At the rMS-RPBEl level, Ti₄RhCu₃ in P4mm, tetragonal shows a volume of 14.5 Å³ per atom.
According to r2SCAN meta-GGA, Ti₃Mo₂ in R3̄m, rhombohedral has a volume of 16.2 Å³ per atom.
At the SevenNet-l3i5 (machine-learned potential) level, In₃Al₂Sb₂As₃ in R3m, rhombohedral shows a volume of 29.8 Å³ per atom.
At the r2SCAN+D3(BJ) level, Sc₄Se₃SCl₄ in Fmm2, orthorhombic (+1% biaxial strain in the (001) plane) shows a volume of 24.5 Å³ per atom.
According to r2SCAN meta-GGA, TaTiN₂ in Pmc2₁, orthorhombic has a volume of 12.5 Å³ per atom.
According to r2SCAN meta-GGA, Ba3As2Sb in P-62m has a volume of 38.9 Å³ per atom.
At the optB86b-vdW level, Pd2In3 in P-3m1 (-0.8% biaxial strain in the (0001) plane) shows a volume of 19.9 Å³ per atom.
According to rVV10, TiSnTaSe₆ in P3m1, trigonal has a volume of 24.2 Å³ per atom.
According to r2SCAN meta-GGA, hafnium oxide in Pbcn, orthorhombic has a volume of 12.3 Å³ per atom. Measurements on HfO2 (P21/c) find a volume of 11.53 Å³/atom (diffraction).
According to r2SCAN+rVV10, LaNiRuSi₂ in I4̄m2, tetragonal has a volume of 16.9 Å³ per atom.
At the r2SCAN meta-GGA level, SrZrO2Se in P4mm shows a volume of 19.6 Å³ per atom.
At the r2SCAN meta-GGA level, MgYPt₂Si₂ in P3̄m1, trigonal shows a volume of 17.5 Å³ per atom.
At the PET-OMat-S (machine-learned potential) level, LaNiGe in I4₁md, tetragonal shows a volume of 21.2 Å³ per atom.
At the PET-OMat-S (machine-learned potential) level, Ag2ZnGeTe4 in I-42m shows a volume of 31.6 Å³ per atom.
According to LAK, LiAgGa2S4 in I-42m has a volume of 21.4 Å³ per atom.
According to HSE06 hybrid DFT, Mg4SnS4Te in R3m has a volume of 20.4 Å³ per atom.